Computed values

Within RPBE, the YMn7O12(110) surface in Im-3 is found to have a RPBE ΔE_ads(*C) of 4.42 eV.

Within r2SCAN, KNb3S6 in P-6m2 is found to have a mass density of 4.20 g/cm³, a decomposition energy (negative if stable) of 97 meV/atom, an energy of cohesion of 5.05 eV atom⁻¹ and a N(EF) of 0.44 per eV per atom.

Y2Al3 in Immm was studied in r2SCAN, where its computed band gap Eg equals 0.00 eV.

ThGa2 in P6/mmm was studied in r2SCAN, where its ΔHf equals -0.73 eV atom⁻¹. Experimentally, ThGa2 (I41/amd) has a formation enthalpy of -165.3 kJ/mol (298.15 K, high-temperature gallium solution calorimetry).

Within r2SCAN, Ta4W2Mo3 in I4/mmm is found to have a bulk modulus B of 253 GPa.

Li2AgF4 in P21/c was studied in HSE06, where its computed min. direct gap equals 3.41 eV and its computed Eg^SOC equals 2.87 eV.

Ni2Te in P-3m1 was studied in r2SCAN+rVV10, where its cell volume per atom equals 17.0 Å3/atom.

Within r2SCAN, the La11Ga20SbO48(100) surface in F222 is found to have a surface formation energy of 1.18 J/m².

The (001) surface of Y3PTe3 in P21/m was studied in r2SCAN, where its r2SCAN molecular adsorption energy of H2O equals -0.91 eV.

Within r2SCAN+rVV10, the Cu2HgGeTe3S(021) surface in Cm is found to have a surface formation energy of 0.50 J/m².

Within r2SCAN, a N interstitial defect in L12 Ni3Ge in Pm-3m is found to have a single-atom nitrogen binding energy in the host of -1.42 eV, a volume change on inserting one N atom of 9.9 Å3 and a net cell magnetic moment change ΔM for one added N atom of -1.53 μB.

SrNi2V2O8 in I41cd was studied in r2SCAN+U, where its mass density equals 4.67 g/cm³ and its decomposition energy (negative if stable) equals -8 meV/atom.

Within r2SCAN, the Fe6GaAl5(10-2) surface in C2/m is found to have a surface formation energy of 1.66 J/m².

Ag2CdSnSe2S2 in Pc (carriers: holes) was studied in HSE06, where its HSE06 hole effective mass along the lightest direction equals 0.68 m₀, its HSE06-calculated hole mass mh along the highest-mass direction equals 1.54 m₀, its assured DOS mass md* for holes from HSE06 equals 0.94 m₀, its valence-band Nv*K* at the HSE06 level equals 0.9, its assured p-type complexity factor at the HSE06 level equals 0.9 and its minimum vertical separation between the two highest valence bands near the VBM (HSE06) equals 0.06 eV.

Within r2SCAN, YPd2Ga in Pnma is found to have a mass density of 8.47 g/cm³, a decomposition energy (negative if stable) of -14 meV/atom, an energy of cohesion of 4.71 eV atom⁻¹ and a N(EF) of 0.57 per eV per atom.

Within r2SCAN, the (0001) surface of Fe3AlGe in R-3m is found to have a surface formation energy of 1.56 J/m².

Within r2SCAN, olivine-type Ca2SiSe4 is found to have a bulk modulus B of 38 GPa.

Within r2SCAN, Fe5Co6Al in Immm is found to have a maximum atomic magnetic moment μ_max of 3.10 μB, a μ_0M_s of 2.11 T, a Fermi-level spin polarization magnitude of 48 % and a ferromagnetic stabilization energy relative to the lowest competing magnetic order of 194 meV per magnetic atom.

Within r2SCAN, against HSE06's band edges, a Ta atom occupying a Ti lattice site in Ti9SnO20 in C2/m is found to have a donor energy level below the bottom of the conduction band of 0.23 eV and a depth of the deepest CTL from the closest band edge of 0.23 eV.

Within r2SCAN, monoclinic wolframite ScNbO4 is found to have an elongation of the Wulff shape of 1.225, a flatness of the minimum-surface-energy crystal shape of 1.2, a proportion of the equilibrium particle surface occupied by the dominant facet type of 23 %, a weighted surface energy of the Wulff shape of 1.15 J/m², a formation energy of a 5 nm nanoparticle of -3.264 eV atom⁻¹ and a Wadell sphericity of the Wulff polyhedron of 0.93.

Within HSE06, BaPd(NO2)4·H2O in P21/c is found to have a computed band gap Eg of 3.86 eV.

HgGa4As4Se in R3m was studied in HSE06, where its B (HSE06) equals 67 GPa, its modulus of rigidity from HSE06 equals 39 GPa and its E (HSE06) equals 98 GPa.

Within r2SCAN+rVV10, the ZnInAsTe(01-12) surface in R3m (remark: may be polar) is found to have a surface formation energy of 0.76 J/m².

Within r2SCAN+rVV10, the Sc2Au2Sn(310) surface in P4/mbm is found to have a WF of 4.20 eV.